Calculated properties

LiMnO<sub>5</sub>Pd<sub>3</sub> (No. 22) / r2SCAN+U / computed band gap 0.00 eV
Mo<sub>2</sub>S<sub>3</sub> (No. 11) / r2SCAN+D4 / computed band gap 0.00 eV
PtSiS (P21) / r2SCANh / computed band gap 1.70 eV
TaRuSb (F-43m) / hybrid DFT (HSE06) / computed band gap 1.30 eV
Na<sub>4</sub>PdSe<sub>3</sub> (No. 71) / hybrid DFT (HSE06) / computed band gap 0.39 eV
AgSbTe<sub>2</sub> (No. 166) / HSEsol / computed band gap 0.00 eV; vs expt.: AgSbTe2 (alloy, Fm-3m): optical gap = 0.38 eV (295 K, infrared diffuse reflectance onset)
BiI<sub>3</sub>Li<sub>4</sub>Se<sub>2</sub> (No. 166) / hybrid DFT (HSE06) / computed band gap 1.70 eV
Fe3Pd (Pm-3n) / DFT-PBE / computed band gap 0.00 eV
NaCuSe2 (I-4m2) / hybrid DFT (HSE06) / computed band gap 0.00 eV
CaCl<sub>3</sub>Na<sub>3</sub> (No. 221) / hybrid DFT (HSE06) / computed band gap 0.13 eV
ZrOsGa (P-62m) / DFT-PBE / computed band gap 0.00 eV
C<sub>2</sub>CuN<sub>2</sub>Tl (No. 123) / DFT (r2SCAN) / computed band gap 2.07 eV
ordered Cs<sub>0.5</sub>Rb<sub>0.5</sub>H (No. 123) / hybrid DFT (HSE06) / computed band gap 3.05 eV
H<sub>3</sub>Lu<sub>3</sub>SeTe<sub>2</sub> (No. 156) / hybrid DFT (HSE06) / computed band gap 2.38 eV
alpha-quartz GeO<sub>2</sub> / hybrid DFT (HSE06) / computed band gap 5.46 eV; vs expt.: band gap = 6.6 eV (hexagonal, quartz type)
Na<sub>5</sub>O<sub>8</sub>SV (No. 4), start: r²SCAN / GW (G0W0@r2SCAN) / computed band gap 7.49 eV
Cs<sub>3</sub>FSe (No. 221) / hybrid DFT (HSE06) / computed band gap 3.01 eV
Al<sub>2</sub>CaLa<sub>2</sub>Mg (No. 38) / DFT (r2SCAN) / computed band gap 0.00 eV
BLiO<sub>4</sub>Si (No. 146), start: r²SCAN / GW (G0W0@r2SCAN) / computed band gap 9.79 eV
Ca<sub>2</sub>I<sub>6</sub>Th (No. 156) / hybrid DFT (HSE06) / computed band gap 0.00 eV
Hf<sub>2</sub>Lu<sub>2</sub>O<sub>7</sub> (No. 65) / hybrid DFT (HSE06) / computed band gap 3.28 eV
α-NaFeO2-type HfN<sub>2</sub>Sr / hybrid DFT (HSE06) / computed band gap 1.18 eV
half-Heusler BiNiTm / DFT (r2SCAN) (remark: 4f levels left out) / computed band gap 0.27 eV
AlN<sub>2</sub>NaZn (No. 10) / r2SCANh / computed band gap 2.58 eV